Calculated properties

BLYP predicts that FeNi2Te4 [C2/m] (+3% biaxial strain in the (001) plane, other dimensions held) has a N(E) within ~0.2 eV of EF of 0.925 states/eV per atom, a spin polarization P close to the Fermi level of -38.04 % and a largest on-site spin moment of 2.234 μB.
DFT (r2SCAN) predicts that Al8As7Sb [P-4m2] (remark: doubtful) has an orientationally averaged effective hole mass (harmonic average) of 0.276 m_0.
DFT (r2SCAN) predicts that A15 V3Ir has a mean atomic volume of 13.4 Å^3/atom. As measured, it has a volume of 13.70 Å³/atom (diffraction).
optB88-vdW predicts that TaBiO5 [#85] has an orientationally averaged effective hole mass (harmonic average) of 1.893 m_0.
LDA+U gives α-Zn2V2O7 (+1% biaxial strain in the (001) plane) a computed minimum direct band gap of 2.964 eV.
EAM (force field) predicts that Zr4PdAg [#97] (remark: without LO-TO splitting) has a highest-frequency Γ mode without LO–TO splitting of 241 1/cm.
GAM predicts that MoPtNi2 [#119] has a mean atomic volume of 13.1 Å^3/atom.
PET-MAD-S 1.6 (machine-learned potential) predicts that NbIr3 [Pm-3m] (+3% uniaxial strain along [110], other dimensions held) has a lowest Γ-point phonon frequency excluding acoustic modes (imaginary reported as negative) of 102.7 1/cm.
PET-MAD-S 1.6 (machine-learned potential) gives HgBe2SSe2 [P3m1] (remark: without LO-TO splitting) a highest-frequency Γ mode without LO–TO splitting of 608 1/cm.
DFT (r2SCAN) predicts that AgTlSe [#62] (-0.8% biaxial strain in the (010) plane) (remark: without LO-TO splitting) has a highest-frequency Γ mode without LO–TO splitting of 156 1/cm.
PBEsol+DMFT gives VMoNbS6 [#8] a largest long-lived d-shell local moment in the paramagnetic state of 0.300 μB, a max. instantaneous d moment of 1.781 μB and a quasiparticle mass renormalization of 1.196.
r2SCAN+D3(BJ) gives NaGaH4 [Cmcm] a static dielectric constant of 6.2.